DFT results

PW91 predicts that the (100) surface of PtNiSi2 in Pmn21 (7.0 Å film) (remark: doubtful: it includes the strain energy of another functional's geometry) has a specific surface energy of 1.54 J m⁻².

MACE-MPA-0+D3(BJ) (machine-learned potential) predicts that Cd4Te3S in P-43m, cubic has a mixing energy relative to CdS and CdTe in the F-43m structure of 17.60 meV atom⁻¹.

DFT (LDA) predicts that the (010) surface of Sn2PbSi in P21/m (8.9 Å film) (remark: doubtful: it includes the strain energy of another functional's geometry) has a specific surface energy of 0.78 J m⁻².

optB88-vdW predicts that Pt substituting for Ni in Ni2B in I4/mcm (1 in 16) has an electronic DOS in a window of about ±0.4 eV centered on the Fermi energy of 0.636 states/eV per atom.

MACE-MPA-0 (machine-learned potential) predicts that SiGe2 in C2221 has a mixing enthalpy (reference states: Ge and Si, both in space group P43212) of 37.49 meV atom⁻¹.

DFT-PBE predicts that wurtzite CuCl in P63mc has an a-axis length of 3.818 Å, a cell length c of 6.325 Å, a theoretical density of 4.117 g cm⁻³, an avg. NN distance r_NN of 2.332 Å and an average nearest-neighbor distance around Cl (CN = 4) of 2.350 Å. In the lab, it shows a = 3.91, c = 6.42 Å (wurtzite, high-temperature phase). In the lab, CuCl (cubic, F-43m) shows a density of 4.14 g/cm³ (298 K).

EAM (force field) predicts that the (100) surface plane of γ-MoNi3 (6.2 Å thick) has a specific surface energy of 1.60 J m⁻².

RPBE gives a (001) film of gallium mononitride (~8 Å thick, outermost Ga replaced by Al) an ionization potential of 4.78 eV.

DFT (r2SCAN) gives a Te_Sb center (next to 1 Ga and 3 In) in In2GaAsSb2 in P3m1, trigonal (site fraction 1/8) an a-axis length of 4.458 Å, a cell length c of 10.91 Å, an average nearest-neighbor distance at the 4-coordinate dopant site of 2.867 Å and a per-atom volume change ΔV/V_0 of 1.211 %.

PBE+D3(BJ) predicts that a sheet of diantimony tritelluride in R-3m, rhombohedral (3 monolayers) has an avg. NN distance r_NN of 3.031 Å, a distance between the outermost atomic planes of 27.27 Å and an average layer spacing d_avg of 9.955 Å.

r2SCAN+D3(BJ) gives Zn substituting for Ga in ScCu2GaO4 in P-3m1 (1 in 4) a substitution energy E_sub of 1.61 eV.

DFT-PBEsol predicts that the (100) surface plane of FeB-type titanium monosilicide (9.8 Å thick) has an electronic DOS in a window of about ±0.2 eV centered on the Fermi energy of 0.584 states/eV per atom.

hybrid DFT (HSE06) gives a sheet of alpha-TiCl3 in R-3 (2 layers) (remark: doubtful: this k-mesh is coarse for a metal) an electron affinity of 4.34 eV.

PW91 predicts that the (100) surface plane of BaTeS2 in P-42_1m, tetragonal (14.4 Å thick) has an electron affinity of 4.07 eV.

PET-OMat-S (machine-learned potential) predicts that the (100) surface plane of hafnium titanate in I-4m2, tetragonal (7.8 Å thick) has a specific surface energy of 0.67 J m⁻².

DFT-PBEsol predicts that Pt substituting for Ni (14-fold site) in Mg3Ni20B6 in Fm-3m (1 in 20) has an a-axis length of 10.52 Å, an average nearest-neighbor distance at the 2-coordinate dopant site of 2.160 Å and a per-atom volume change ΔV/V_0 of 2.032 %.

DFT-PBE gives the (11-20) surface of SiGe in P3m1 (7.9 Å film, hydrogen-capped) a slab thickness between the outermost non-H nuclei of 6.045 Å and a d_min (non-H atoms only) of 2.366 Å.

DFT-PBE predicts that the (110) surface plane of Ni5Li4Ga in P4/m, tetragonal (13.2 Å thick) has an electronic DOS in a window of about ±0.2 eV centered on the Fermi energy of 0.638 states/eV per atom.

DFT (LDA) gives PtNiSiGe in P2_1, monoclinic a V/N of 13.8 A^3/atom.

revTPSS gives a sheet of CdI2 an electron affinity of 3.85 eV.

PBE+D3 gives a Br_Te center in Mg2STe in P3m1, trigonal (doped with 11.1% bromine) a computed maximum bandgap in the neighbourhood of the Fermi energy of 1.794 eV and a computed energy separation between the highest filled and lowest empty states of 0.000 eV.

DFT-PBE gives a Ga_Si center in hexagonal diamond elemental silicon in P6_3/mmc, hexagonal (doped with 25% gallium) a computed energy separation between the highest filled and lowest empty states of 0.000 eV.

DFT (r2SCAN) gives the (100) surface of HfZrS4 in I-4m2 (5.1 Å film) an electron affinity of 4.89 eV.

DFT-PBE gives the (11-20) surface plane of CuCrAsBr in R3m, rhombohedral (3.7 Å thick) a magnetic moment of 0.75 Bohr magnetons per atom.

DFT (LDA) gives a sheet of boron nitride in P-6m2, hexagonal (2 monolayers) a computed VBM–CBM gap of 4.31 eV. In the lab, BN (P-6m2) shows an optical gap of 6.1 eV (film, 1 layer, 10 K, deep-UV reflectance and photoluminescence).

DFT (r2SCAN) gives the (010) surface plane of MgCd2C3N6 in C2/m, monoclinic (5.2 Å thick) an electron affinity of 2.52 eV.

MACE-MPA-0 (machine-learned potential) gives a neutral Bi_i center in Mg3SbBi in P3m1, trigonal (in-plane strain: -0.8% biaxial, plane: (0001), cell size: 45 atoms, μ_i = μ_i(pure element)) a formation energy E_f of 1.89 eV.

DFT (LDA) predicts that a sheet of In2SeS in R3m (2 layers) has a conduction-band effective mass of 0.18 m_0.

DFT-PBEsol gives Fe substituting for Co in MoCoNiSi3 in R3m (25% Fe) (remark: doubtful: the average over energy may be far from the value at the Fermi level itself, and can even change the other way) an electronic DOS in a window of about ±0.4 eV centered on the Fermi energy of 0.502 states/eV per atom.

r2SCAN+rVV10 gives an Ag_Si center in titanium orthosilicate in P321, trigonal (site fraction 1/6) a net spin magnetization integrated over the cell of 3 μB and a largest local spin magnetic moment μ_spin of 0.844 μB.

HSE06@PBE gives a (001) film of TeO2 (about 9 Å thick, with Se for the outermost Te) an electron affinity of 3.39 eV.

MACE-MPA-0 (machine-learned potential) gives germanium in C2/m, monoclinic a V/N of 24.7 A^3/atom. Experimentally, Ge (Fd-3m) has a volume of 22.64 Å³/atom (298 K, diffraction).